DFT results

Task: estimate the SevenNet-0 (machine-learned potential) result for Ba2Hf2O5S (#139) (-1.5% uniaxial strain along [110]).
Answer: V/N 16.3 Å^3/atom

Q: What does GFN1-xTB (tight binding) give for CSi5 (I-4m2)?
A: The V/N is 17.9 Å^3/atom.

In experiments on In2S3 (R-3c), the volume is 21.83 Å³/atom (diffraction).
Task: estimate the LDA result for gamma-In2S3 (P-3m1).
Answer: V/N 21.7 Å^3/atom

Q: What does PBEsol give for ZrVHg (#107)?
A: The V/N is 18.3 Å^3/atom.